Simulation summary

Ga5In2Sb7 [I-4m2]
functional: DFT-PBEsol
volume: 30 Å³ per atom

Cs3F10RbSb2 [Amm2]
functional: DFT (LDA)
volume: 19 Å³ per atom

MgPb4S2SeTe2 [C2/m]
functional: DFT (LDA)
volume: 27 Å³ per atom

Cd5S5TeZn [Cm]
functional: DFT-PBEsol
volume: 23 Å³ per atom

AgCu4Pt4Ti [Pmmm]
functional: optB88-vdW
volume: 15 Å³ per atom

Ge3N2 [R-3m]
functional: DFT (r2SCAN)
volume: 13 Å³ per atom

SnSiSe4 [I-4]
functional: DFT (r2SCAN)
volume: 30 Å³ per atom

cubic CaO3Zr [Pm-3m]
functional: AFQMC
volume: 14 Å³ per atom
experimental value: volume 12.99 Å³/atom (diffraction)

chalcopyrite-type P2SiZn, +1% biaxial strain in the (001) plane
functional: DFT-PBEsol
volume: 19 Å³ per atom

AsCa2H [P-3m1]
functional: DFT (r2SCAN)
volume: 25 Å³ per atom

Mo4Nb2W3 [P-3m1], -1% biaxial strain in the (0001) plane
functional: DFT-PBEsol
volume: 16 Å³ per atom

Ti6AgTe2 [P-62m]
functional: SCAN
volume: 18 Å³ per atom

As3GaIn4Sb2 [R3m]
functional: SOGGA
volume: 29 Å³ per atom

Br4LiNaSr [Cm], at 2 GPa
functional: PET-OMAD-S (machine-learned potential)
volume: 27 Å³ per atom

HRbS [P21/m]
functional: DFT-PBEsol
volume: 26 Å³ per atom

Al3As3Bi2In2 [Imm2]
functional: DFT (r2SCAN)
volume: 28 Å³ per atom

Al2B3N5 [Imm2], -2% biaxial strain in the (001) plane
functional: DFT (r2SCAN)
volume: 7 Å³ per atom

ordered Hg0.25Zn0.75Se [P-43m]
functional: DFT (r2SCAN)
volume: 24 Å³ per atom

ottemannite (S3Sn2), +1% uniaxial strain along [010]
functional: PET-MAD-S 1.6 (machine-learned potential)
volume: 25 Å³ per atom
experimental value: unstrained S3Sn2 (Pnma): volume 23.34 Å³/atom (diffraction)

C4TaTi2V [P2/m]
functional: DFT (r2SCAN)
volume: 10 Å³ per atom

RuPt2Al4 [R-3m]
functional: DFT (r2SCAN)
volume: 15 Å³ per atom

AgF6Fr2Ga [Fm-3m], +1.5% biaxial strain in the (111) plane
functional: PET-MAD-S 1.6 (machine-learned potential)
volume: 18 Å³ per atom

Zn2Sn2AsBi3 [C2]
functional: DFT-PBEsol
volume: 32 Å³ per atom

KO4Se [P-1]
functional: hybrid DFT (HSE06)
volume: 18 Å³ per atom

InLiSSe [I212121]
functional: vdW-DF3-opt2
volume: 24 Å³ per atom

PdNi3Si2 [P4mm]
functional: MS2
volume: 12 Å³ per atom

AlGePt [F-43m]
functional: OFR2
volume: 17 Å³ per atom

Br2CdO2Sn2 [C2/m]
functional: r2SCAN+rVV10
volume: 22 Å³ per atom

Hf2Pd [I4/mmm]
functional: MACE-MPA-0 (machine-learned potential)
volume: 19 Å³ per atom
experimental value: volume 19.48 Å³/atom (diffraction)

CdSbCl [P21/m]
functional: PET-OMAD-S+D3(BJ) (machine-learned potential)
remark: doubtful: this method may have relaxed the cell to another structure than the given one
volume: 27 Å³ per atom

AlGaSnY [Pmmm]
functional: r2SCAN+rVV10
volume: 21 Å³ per atom

KNaCu2TeSe [C2/m]
functional: DFT (r2SCAN)
volume: 24 Å³ per atom